rVV10 predicts that trigonal PtHfS₂Se₂ in P3m1 (remark: without LO-TO splitting) has a highest Γ-point phonon frequency of 304 1/cm.

PBEsol predicts that Co2PdSn4 in R-3m (+0.75% biaxial strain in the (0001) plane) has a calculated VBM–CBM gap of 0.00 eV.

PBEsol predicts that calcite-type GaBO3 in R-3c (+0.8% uniaxial strain along [0001]) has a volume per atom of 8.7 Å³ per atom. Measurements on unstrained GaBO3 (R-3c) find a volume of 8.53 Å³/atom (100 K, diffraction).

r2SCAN+D3(BJ) predicts that tetragonal HfZnN₂ in I4̄2d (+2.4% biaxial strain in the (001) plane) has a calculated VBM–CBM gap of 2.57 eV.